First-principles data

Crystal & Symmetry & Case & Method & Calculated smallest direct gap [eV] & experiment \\
\hline
Pb4SnSe4Te & R-3m & - & HSE06 & 0.654 & Pb4SnSe4Te (alloy, Fm-3m): band gap 0.14 eV (300 K, handbook value) \\
CsIF6 & R-3 & - & HSE06 & 5.415 & - \\
CdHg4Te5 & Imm2 & - & HSE06 & 0.178 & CdHg4Te5 (alloy, F-43m): band gap 0.15 eV (295 K, standard empirical value) \\
GaAl2As3(11-20) surface & P3m1 & 4.0 Å film & PBEsol & 1.867 & - \\
ScTaO4 & P2/m & free-standing 2D crystal, 1 layer & HISS+SOC & 5.961 & - \\
ordered Ga0.5Al0.5Sb(1 0 0) surface & Pmn21 & 8.7 Å film & HSEsol+SOC & 1.660 & - \\
Na6CdGe2(0 1 0) surface & C2/m & 10.4 Å film & MGGAC & 0.161 & - \\
ordered Sn0.25Si0.75(0 1 0) surface & Imm2 & 6.6 Å film, hydrogen-capped & HSE06 & 1.284 & - \\
AgGaTe2 & P21/c & (010) surface, 8.2 Å film & HSE06 & 2.018 & bulk AgGaTe2 (I-42d): band gap 1.32 eV \\
Ti2HgBr4 & C2/m & (010) surface, 5.2 Å film & HISS & 1.940 & - \\
Ge4SeTe3 & P2/c & (010) surface, 16.5 Å film & HSE06 & 0.815 & - \\
RaGaAs(11-20) surface & P3m1 & 10.9 Å film & HSE06 & 0.787 & - \\
MgPb2S3 & P-3m1 & (10-10) surface, 13.8 Å film & HISS & 1.956 & - \\
SrNiH6(11-20) surface & R-3m & 9.3 Å film & r2SCAN & 2.578 & - \\
GaB2P2Sb(11-20) surface & P3m1 & 3.6 Å film & r2SCAN+D4 & 1.633 & - \\
NaTaBr6 & C2/m & - & HISS+SOC & 3.339 & - \\
Rb2MoO2S2(0 0 1) surface & C2/c & 8.4 Å film & r2SCAN & 2.801 & - \\
cation-ordered orthorhombic ZnTiN2 & - & - & HSE06 & 4.024 & - \\
ordered Ga0.5Al0.5P0.5As0.5 & P3m1 & - & GW (G0W0@r2SCAN) & 2.172 & - \\
InAlS2Se & Cmc21 & - & GW (G0W0@PBE) & 2.906 & - \\
MgTaN2 & I41/amd & (101) surface, 3.8 Å film & HSE06 & 0.904 & - \\
CsBi2F7 & - & thin (100)-oriented layer, about 7 Å thick (on the ordered crystal's own axes), with H for the outermost F & HSE06 & 4.896 & - \\
MgCd2SSe2 & Imm2 & - & HSE12 & 2.519 & - \\
ordered Cd0.6Hg0.4S0.6Se0.4(1 0 0) surface & C2 & 14.1 Å film & HSEsol & 1.733 & - \\
Ag2SiAs2(1 1 0) surface & I-42d & 9.6 Å film & HSE06 & 1.602 & - \\
La2NBi & P4/nmm & (100) surface, 4.8 Å film & HSE06 & 1.112 & - \\
CsCaSbBr6 & P312 & - & HISS & 4.160 & - \\
In3GaNAs3(0 1 0) surface & Cm & 6.0 Å film & r2SCAN & 0.995 & - \\
Ba2HgSbBi(1 0 0) surface & Cmc21 & 7.4 Å film & HISS & 1.303 & - \\
LiAg3Cl4 & I-42m & - & HISS+SOC & 4.007 & - \\
HfSnGe2O8(0 1 0) surface & Cmmm & 9.9 Å film & HISS+SOC & 4.204 & - \\
Mg3SSe2 & Immm & (100) surface, 9.5 Å film & HSE06 & 1.905 & - \\